C5H6FN3O3 (P21/m): calculated and measured properties

Volume
- calculated, r2SCAN+rVV10: 9.22 Å³/atom
- experiment: 9.76 Å³/atom (150 K, diffraction)